Calculated properties

GeSiP₂ (Cm), +4.5% biaxial strain in the (010) plane / PBEsol / volume 17.9 Å³/atom
Zn₂Pb (Fd3̄m) / PET-OMat-S (machine-learned potential) / volume 21.2 Å³/atom
GeSiCSn (P3m1), -0.8% uniaxial strain along [11-20] / PET-OMat-S (machine-learned potential) / volume 18.9 Å³/atom
TaVO₅ (Pm), at 3 GPa / LDA / volume 11.6 Å³/atom [expt.: TaVO5 (Pnma) at ambient pressure: volume 16.19 Å³/atom (diffraction)]